Calculated properties

Task: estimate the PBEsol result for ZnSnPAs in R3m.
Answer: min. optical phonon freq. at Γ (imag. as negative) 52.63 cm-1, direction-averaged lattice contribution to the thermal conductivity at 300 K 19.83 W/(m K), lattice thermal conductivity κ⊥ (normal to c) at 300 K 24.59 W/(m K), κph ∥ c at 300 K 10.31 W/(m K) and average lattice thermal conductivity of the isotopically pure crystal at 300 K 20.93 W/(m K)
In experiments on ZnSnPAs (alloy, I-42d), the thermal conductivity is 2.3 W/(m K) (300 K, flash thermal diffusivity).

Q: What does rev-vdW-DF2 give for CsBaIrH6 in F-43m, #216?
A: The min. optical phonon freq. at Γ (imag. as negative) is 74.81 cm-1.

Q: What does r2SCAN give for In4GaAs4Sb in I-4m2, #119 (+1.5% (001) biaxial strain)?
A: The min. optical phonon freq. at Γ (imag. as negative) is 38.47 cm-1.

Q: What does HISS give for Mg2ZnPb3Se3Te3 in P31m?
A: The min. optical phonon freq. at Γ (imag. as negative) is 40.13 cm-1.

Q: What does r2SCAN give for MnNi7 in Fm-3m, #225 ((001) biaxial strain, ε∥ = -2.25%, ε⊥ = 0)?
A: The min. optical phonon freq. at Γ (imag. as negative) is 146.8 cm-1.

Q: What does HSE12 give for Mn2PtGe in P4/mmm, #123?
A: The min. optical phonon freq. at Γ (imag. as negative) is 90.22 cm-1.

Task: estimate the PBEsol result for ScHfN2 in R-3m.
Answer: min. optical phonon freq. at Γ (imag. as negative) 186.6 cm-1, basal-plane ρe-ph at 300 K 9.790 μΩ-cm, phonon-induced electrical resistivity in the c direction at 300 K 9.852 μΩ-cm, dimensionless electron–phonon coupling λel-ph 0.405 and electron mean free path λ (300 K) 10.73 nm

Q: What does SevenNet-0 (machine-learned potential) give for TaGe2 in P6222, #180?
A: The min. optical phonon freq. at Γ (imag. as negative) is 66.01 cm-1.

Q: What does PET-MAD-S 1.6 (machine-learned potential) give for NbSn2 in I4/mcm, #140?
A: The min. optical phonon freq. at Γ (imag. as negative) is 72.08 cm-1.

Q: What does r2SCAN give for Ga2AlAs3 in P3m1, #156 (+2.4% (0001) biaxial strain)?
A: The min. optical phonon freq. at Γ (imag. as negative) is 40.79 cm-1.

Q: What does PET-OMAD-S (machine-learned potential) give for CsK2InCl4 in P2/m, #10 (at the lattice parameters of RbK2InCl4)?
A: The min. optical phonon freq. at Γ (imag. as negative) is 28.75 cm-1.

Q: What does r2SCAN give for BaPd2Pt2Ag in Imm2, #44?
A: The min. optical phonon freq. at Γ (imag. as negative) is 37.29 cm-1.

Q: What does PBEsol give for CaPtH4 in Immm?
A: The min. optical phonon freq. at Γ (imag. as negative) is 99.90 cm-1.

Task: estimate the rVV10 result for Pt2S3Te in P3m1 (+1.5% biaxial strain in the (0001) plane).
Answer: min. optical phonon freq. at Γ (imag. as negative) 36.48 cm-1

Q: What does MACE-MPA-0 (machine-learned potential) give for EuVNiAs2 in I-4m2 (remark: doubtful: it relaxed to a cell whose proportions differ from the given one's by over 8%)?
A: The min. optical phonon freq. at Γ (imag. as negative) is 68.99 cm-1.

Q: What does PBEsol give for W2Co3Al in Cmmm?
A: The min. optical phonon freq. at Γ (imag. as negative) is 69.67 cm-1.